According to the study of a defect (r2SCAN, against HSE06's band edges, with one trapped carrier's self-interaction removed), Li on Zn's site in ZnBeS2 (I-42d) has a defect formation energy for a midgap Fermi level, minimized over the allowed atomic chemical potentials of -0.34 eV.
At the PBE level, trigonal CN2Nb2Y (No. 164) shows a magnetic moment per atom of 0.0 Bohr magnetons per atom.
According to the DFT code (rVV10), the Hofmann-type MOF Ni(aminopyrazine)[Pd(CN)4] at a strain of −1.5% has an Eb(SO2) of 76.0 kJ mol⁻¹, an Eb(CO2) of 47.2 kJ mol⁻¹, a maximum diameter of a sphere that can diffuse through of 3.8 Å and a porosity of 47.4 %.
At the PBE level, a (0 0 1) slab of tetragonal BaCo2Ge2 (No. 139) (nonmagnetic calculation) shows a surface energy σ of 0.7 J m-2.
At the r²SCAN level, monoclinic AlF4Li (No. 14) shows a volumetric mass density of 3.15 g/cc and a ΔE vs. competing phases of 9 meV per atom.
According to r²SCAN, a (01-18) slab of rhombohedral NaP4Ti3 (No. 166) has a vacuum work function of 4.4 eV.
At the r2SCAN+rVV10 level, monoclinic PdS6TaV (No. 8) shows a volumetric mass density of 5.27 g/cc, a ΔE vs. competing phases of 50 meV per atom, an energy of cohesion of 4.87 eV per atom and a density of states at the Fermi level of 0.13 per eV per atom.
At the r2SCAN+rVV10 level, NiAs-type MgSe (No. 194) shows a mean atomic volume of 20 Å³ per atom.
At the PBE level, a (1 1 0) slab of tetragonal La2N3Th (No. 139) shows a surface energy σ of 0.7 J m-2.
According to PBEsol, SiO2: α-quartz with 1 N, 2 Na and 2 H added, and 1 O removed, in charge state +1, structure 37e6e7 has an energy change from the start of 0.18 eV.
According to r2SCAN, ZnO:Li (N_Li = 10^15.5 cm⁻³, T_growth = 1050 °C, anion share = 1) has an electron chemical potential at 300 K of 0.258 eV, an acceptor level EA of 0.234 eV, a log10 concentration at the solubility limit (at./cm³) of 20.90 and a thermodynamic supersaturation of -2.06 eV.
According to r²SCAN, monoclinic AlBMg2O5 (No. 10) has a magnetic moment per atom of 0.0 Bohr magnetons per atom.
At the r²SCAN level, monoclinic BaBiCsF6 (No. 11) shows a mean atomic volume of 20 Å³ per atom.
At the r²SCAN level, cubic Ga3Ge4Pt3 (No. 229) shows a theoretical band gap of 0.0 eV.
At the r2SCAN, against HSE06's band edges level, a lithium substitutional on magnesium (Li_Mg) in rhombohedral CaMgS2 (No. 166) shows a donor level below the CBM of 3.80 eV, a dopant acceptor level above the valence band maximum of 0.29 eV and a deepest defect transition level, from the nearer of the VBM and CBM of 0.29 eV.
At the a learned potential (on structures that it relaxed and DFT didn't) level, orthorhombic AgBr2Cs (No. 63) (ion: Ag, by: vacancy, directions: 1) shows an Ag vacancy migration barrier along the lowest-energy path (machine-learning potential) of 0.41 eV.
According to r2SCAN+rVV10, the (0001) surface of Ba2CdB6O12 (R-3) has a surface energy σ of 0.7 J m-2.
According to HSE06, with the vacuum from r2SCAN+rVV10, the (001) surface of TaS2Br2 (P-1) has an ionisation potential at the HSE06 level of 5.81 eV and an electron affinity χ of the lowest-energy surface calculated with HSE06 of 3.41 eV.
At the HSE06 level, sulvanite Cu3NbTe4 (No. 215) shows a theoretical direct gap Eg^dir of 2.03 eV.
According to r²SCAN, trigonal H6PtRb2 (No. 164) has an E_form of -0.4 eV per atom.
According to r²SCAN, rhombohedral FNTh (No. 166) has a G-modulus of 67 GPa and a Young's modulus of 174 GPa.
At the RPBE level, a (1 1 2) slab of tetragonal HfPd2Zn (No. 139) shows a RPBE adsorption energy of O of -1.15 eV.
At the r²SCAN level, a (1 1 0) slab of orthorhombic As2PdSr2 (No. 71) shows a VBM depth below vacuum of 2.6 eV.
At the PBE level, AlB2-type B2Zr (No. 191) shows a volumetric mass density of 6.07 g/cc, a ΔE vs. competing phases of -353 meV per atom, an energy of cohesion of 7.25 eV per atom and a density of states at the Fermi level of 0.10 per eV per atom. Experiment gives B2Zr (P6/mmm) a density of 6.09 g/cm³ (AlB2 type, X-ray density) and a cohesive energy of 484.15 kcal/mol, or 6.9983 eV per atom (derived from formation enthalpy at 298 K).
According to r²SCAN, tetragonal CuEuFS (No. 129) has a mean atomic volume of 16 Å³ per atom. In the lab, it shows a volume of 16.85 Å³/atom (diffraction).
At the r2SCAN level, the type-B CoSi2/Si interface with 1/3 ML P in plane 1 and a doping concentration of 2.5 × 10²⁰ cm⁻³ shows an electron injection barrier of 0.328 eV, a depth of the Fermi level in the slab's own bands of 0.00 eV and a log₁₀ ρc,p of -8.51 Ω cm².
According to PBEsol, rhombohedral B2C2Ti3 (No. 166) has a theoretical band gap of 0.0 eV.
According to BEEF-vdW, rhombohedral F6ZnZr (No. 148) has a volumetric mass density of 3.55 g/cc.
According to r²SCAN, monoclinic In2Na3O12P3 (No. 15) has a volumetric mass density of 4.04 g/cc, a ΔE vs. competing phases of -20 meV per atom and an energy of cohesion of 4.97 eV per atom. Experimentally, it has a density of 4.048 g/cm³ (monoclinic, X-ray density).
According to r2SCAN+rVV10, a (1 1 0) slab of α-PtTi has a surface energy σ of 2.3 J m-2.
According to HSE06, tetragonal CuK3O2 (No. 139) has a theoretical band gap of 2.8 eV.
According to r²SCAN, double perovskite Sr2AlTaO6 (Fm-3m) has a theoretical direct gap Eg^dir of 4.18 eV.